Computed values

Formula, Space group, System, Method, Remark, Electron affinity (EA) [eV], lab value
(11-20)-oriented trigonal Al2CdHfO6 surface, "P-3m1, trigonal", d_slab = 5.1 Å, HSE06@PBE, -, 2.97, -
InGa3AlP5, R3m, "(11-20) surface, 7.8 Å film", r2SCAN, -, 4.05, -
rhombohedral BiSbSnTe4, "R3m, rhombohedral", "2D slab, 2-layer slab", optB88-vdW, doubtful, 4.55, -
CdSe, P63/mmc, "(11-20) surface, 10.2 Å film", PBE, -, 4.83, "CdSe (hexagonal, P63mc): electron affinity 4.95 eV"
rhombohedral antimony telluride (Sb2Te3), "R-3m, rhombohedral", "2D slab, 2-layer slab", PBE+D3(BJ), -, 4.25, -
Al2BN3, -, "neutral Al vacancy in a sheet, 24-atom cell", PBE, -, 4.82, -
(11-20)-oriented trigonal Al2AsP surface, "P3m1, trigonal", d_slab = 11.9 Å, PBEsol, -, 3.96, -
MgO, Fm-3m, "(110) surface, 8.8 Å film", PW91, -, 2.64, MgO (Fm-3m): electron affinity 1.2 eV
rhombohedral Bi2Se3, R-3m, "sheet, 2 layers", r²SCAN+D3(BJ), -, 5.01, -
(001)-oriented monoclinic GeO4Si surface, "P21, monoclinic", d_slab = 21.4 Å, PBE, -, 5.50, -
(001)-oriented rock-salt lead telluride surface, "Fm-3m, cubic", d_slab = 12.9 Å, r2SCAN, -, 3.35, PbTe (Fm-3m): electron affinity 4.6 eV
(11-20)-oriented trigonal CaSb2Zn2 surface, "P-3m1, trigonal", d_slab = 9.0 Å, PBE, -, 3.32, -
In6Se5S, Cm, "sheet, 1 layer", rev-vdW-DF2, doubtful, 4.73, -
Janus PtSSe, P3m1, "sheet, 2 layers", r2SCAN, doubtful, 5.48, -
trigonal HfSSe, "P3m1, trigonal", "2D slab, 2-layer slab", HSE06@PBE, -, 4.67, -
trigonal BrIPb, "P3m1, trigonal", "2D slab, 2-layer slab", LDA, doubtful, 4.53, -
(111)-oriented fluorite calcium fluoride surface, -, d_slab = 18.8 Å, HSE06@PBE, -, 1.07, -
3R-molybdenum disulfide, "R3m, rhombohedral", "2D slab, layer number N = 1", rSCAN, -, 4.47, MoS2 (P63/mmc): electron affinity 4 eV
(001)-oriented monoclinic hafnium oxide surface, "P21/c, monoclinic", d_slab = 7.9 Å, r2SCAN, -, 2.74, HfO2 (phase not stated): electron affinity 2.7 eV
(001)-oriented γ-stannous fluoride surface, -, d_slab = 8.2 Å, PBEsol, -, 2.18, -
(11-20)-oriented rhombohedral Mg3Se4Zn surface, "R-3m, rhombohedral", d_slab = 7.6 Å, PBEsol, -, 3.90, -
orthorhombic silica (SiO2), "Pna21, orthorhombic", "(100)-oriented surface, d_slab = 12.7 Å", HSE06, -, 3.99, "SiO2 (amorphous): electron affinity 0.9 eV (300 K, approximate)"
(001)-oriented monoclinic zirconia surface, "P21/c, monoclinic", d_slab = 8.0 Å, PBEsol, doubtful: a label or description may not fit the structure that was computed, 3.29, ZrO2 (phase not stated): electron affinity 2.5 eV
(11-20)-oriented rhombohedral Al3As3Ga2Sb2 surface, "R3m, rhombohedral", d_slab = 4.2 Å, PBEsol, -, 3.80, -
HfNbO4, Pmmn, "(100) surface, 7.1 Å film", PBE, -, 3.12, -
(11-20)-oriented trigonal AlAs2Ga2Sb surface, "P3m1, trigonal", d_slab = 6.3 Å, PBEsol, -, 4.77, -
wurtzite GaN, P63mc, "(10-10) surface, 5.5 Å film", r2SCAN, -, 3.61, "electron affinity 4.06 eV ((10-10) face, scanning tunnelling spectroscopy in vacuum)"
anatase (titanium dioxide), -, "(100)-oriented surface, d_slab = 5.7 Å", PBEsol, -, 4.74, "TiO2 (anatase, I41/amd): electron affinity 3.9 eV"
(010)-oriented orthorhombic O4SiSn surface, "Cmmm, orthorhombic", d_slab = 16.3 Å, r2SCAN, -, 5.20, -
(110)-oriented zinc-blende gallium phosphide surface, -, d_slab = 11.7 Å, PBEsol+D3(BJ), -, 4.14, "electron affinity 3.74 eV ((110) face, photoemission ionisation energy less the band gap)"
(110)-oriented orthorhombic Al3N2P surface, "Cmc21, orthorhombic", d_slab = 15.1 Å, PBE0@PBE, -, 2.65, -
CrBr3, -, sheet, PBEsol, -, 4.61, -